Calculated properties

r²SCAN+SOC run on tetragonal MgAg2SiSe4 [I-42m, No. 121], -3% uniaxial deformation along [001] finished: cell volume per atom = 25.0 Å^3/atom
HSE06 run on monoclinic Ge3Sn3Se2Te4 [C2/m, No. 12] finished: cell volume per atom = 28.3 Å^3/atom
HSE06 run on Ti6As [P-31m] finished: cell volume per atom = 18.3 Å^3/atom
HSE06 run on AlIn3O4 [Amm2] finished: cell volume per atom = 16.7 Å^3/atom
PBEsol run on tetragonal MgTi2Au3 [P4/mmm, No. 123] finished: cell volume per atom = 16.7 Å^3/atom
PBEsol run on tetragonal LaLuScAg3 [I4/mmm, No. 139] finished: cell volume per atom = 22.2 Å^3/atom
WC run on Mg2SeTe [R-3m], -2.4% biaxial strain in the (0001) plane finished: cell volume per atom = 22.7 Å^3/atom
PET-OMat-S (machine-learned potential) run on hexagonal ordered Mo0.75W0.25N [P-6m2, No. 187] finished: cell volume per atom = 10.2 Å^3/atom
HSE06 run on Rb2SiCl6 [Fm-3m] finished: cell volume per atom = 28.0 Å^3/atom
PET-OMAD-S (machine-learned potential) run on half-Heusler LiCdAs [F-43m, No. 216] finished: cell volume per atom = 20.2 Å^3/atom
vdW-DF3-opt1 run on alpha-FeSi2, +2% uniaxial deformation along [001] finished: cell volume per atom = 12.4 Å^3/atom [expt.: unstrained FeSi2 (P4/mmm): volume 12.88 Å³/atom (diffraction)]
TPSS run on Zr2RuIn [P4/mmm], at 16 GPa finished: cell volume per atom = 17.8 Å^3/atom
MACE-MPA-0 (machine-learned potential) run on triclinic InBiTa2O8 [P-1, No. 2] finished: cell volume per atom = 13.2 Å^3/atom
r²SCAN+SOC run on tetragonal ordered Hf5Zn0.5Cd0.5 [I4/mmm, No. 139] finished: cell volume per atom = 21.5 Å^3/atom
PBEsol run on orthorhombic In2Al2P3As [Amm2, No. 38] finished: cell volume per atom = 23.4 Å^3/atom
r²SCAN+D3(BJ)-ATM run on orthorhombic Y5AlN6 [Cmmm, No. 65] finished: cell volume per atom = 13.8 Å^3/atom
GFN1-xTB (tight binding) run on monoclinic SiC [Cm, No. 8], P = 3 GPa finished: cell volume per atom = 11.0 Å^3/atom [expt.: SiC (R3m) at ambient pressure: volume 10.36 Å³/atom (diffraction)]
PBEsol run on LaLuCo2Si2 [Imma], +2.4% uniaxial strain along [100] finished: cell volume per atom = 17.6 Å^3/atom
HSE06 run on rhombohedral Y2Ir3Ga [R-3m, No. 166] finished: cell volume per atom = 17.7 Å^3/atom
rigid-ion Morse (force field) run on monoclinic Sr3Ca3GeO8 [C2/m, No. 12], -1.5% equibiaxial strain in (001) finished: cell volume per atom = 15.1 Å^3/atom
r2SCAN run on tetragonal Ba2HFI2 [P-4m2, No. 115], -0.8% uniaxial deformation along [110] finished: cell volume per atom = 29.1 Å^3/atom
PBEsol run on monoclinic Rh3Cu6InSn2 [C2/m, No. 12] finished: cell volume per atom = 14.0 Å^3/atom
r2SCAN run on orthorhombic Sr2Nb2Se7 [Cmc21, No. 36] finished: cell volume per atom = 28.0 Å^3/atom
B3LYP run on orthorhombic Ga3AlP2Sb2 [Cmm2, No. 35], +4.5% uniaxial deformation along [001] finished: cell volume per atom = 26.0 Å^3/atom